First-principles data

Task: estimate the DFT (LDA) result for hexagonal ZrNbN2 in No. 187 (biaxial ε∥ = -1.5%, (0001) plane).
Answer: atomic volume 10.6 Å^3/atom

Task: estimate the revTPSS result for orthorhombic ordered Ga0.25Al0.75As in No. 25.
Answer: atomic volume 22.9 Å^3/atom

Q: What does SevenNet-l3i5 (machine-learned potential) give for trigonal CdSiAsBr in No. 156 (remark: doubtful: it includes the strain energy of another functional's geometry)?
A: The ΔHf is 0.11 eV per atom.

Q: What does PET-MAD-S 1.6+D3(BJ) (machine-learned potential) give for hexagonal AlBNAs in No. 187 (remark: without LO-TO splitting)?
A: The maximum zone-center phonon frequency (no LO-TO splitting) is 959 1/cm.

Q: What does DFT-PBEsol give for titanium aluminium carbide 312 MAX phase (biaxial ε∥ = +0.75%, (0001) plane)?
A: The lattice strain perpendicular to the (0001) planes is -0.356 %.

Q: What does DFT-PBE give for orthorhombic Cs2Au2I3Cl3 in No. 42?
A: The harmonic mean of the directional hole effective masses is 0.194 m0.

Task: estimate the DFT-PBE result for rhombohedral Na2TaNbO6 in No. 148.
Answer: calculated lowest direct band-gap energy E_dir 2.353 eV

Q: What does PBE+D3(BJ) give for monoclinic HfZrTa2S8 in No. 10 (-1% [010] uniaxial strain)?
A: The atomic volume is 19.7 Å^3/atom.

Task: estimate the GW (G₀W₀@PBE) result for 2H-WSe2 in P63/mmc (-0.8% biaxial strain in the (0001) plane).
Answer: calculated bandgap 1.17 eV
In the lab, unstrained WSe2 (2H, P63/mmc) shows a band gap of 1.2 eV (bulk, indirect).

Q: What does DFT-PBEsol give for hexagonal InNbC2 in No. 186?
A: The calculated lowest direct band-gap energy E_dir is 0.957 eV.

Q: What does PBE0 give for trigonal YScInN3 in No. 156 (shear strain of +1.5% between the [11-20] and [1-100] directions)?
A: The calculated lowest direct band-gap energy E_dir is 3.889 eV.

Q: What does DFT-PBE give for hexagonal ZnLa2P2Te in No. 187?
A: The elastic stiffness constant C44 is -1.35 GPa.

Task: estimate the DFT-r2SCAN result for Ti3Ga in P4/mmm.
Answer: density of states within about 0.2 eV of the Fermi energy 1.151 states/eV per atom and mean Fermi speed 2.835 10⁵ m/s

Task: estimate the DFT-PBEsol result for body-centered cubic niobium metal.
Answer: density of states within about 0.2 eV of the Fermi energy 1.488 states/eV per atom, mean Fermi speed 5.719 10⁵ m/s, direction-averaged Drude plasma frequency 9.407 eV and directionally averaged resistivity–mean free path product 3.848 10⁻¹⁶ Ω m²
In experiments on it, the plasma energy is 7.21 eV (from infrared Drude fit, optical) and the product of resistivity and mean free path is 3.72 10⁻¹⁶ Ω m² (the material constant of Mayadas et al.).

Q: What does DFT-PBEsol give for orthorhombic Ba2YInSe5 in No. 36 (biaxial ε∥ = +3%, (001) plane)?
A: The calculated lowest direct band-gap energy E_dir is 0.956 eV.
Experiment gives unstrained Ba2YInSe5 (Cmc21) a band gap of 2.31 eV (powder, diffuse reflectance).

Q: What does DFT-PBE give for tetragonal ScNi4Zn8 in No. 139?
A: The calculated gap between occupied and unoccupied bands at the sampled k-points (may overestimate the band gap, reported as 0 below 0.1 eV) is 0.00 eV.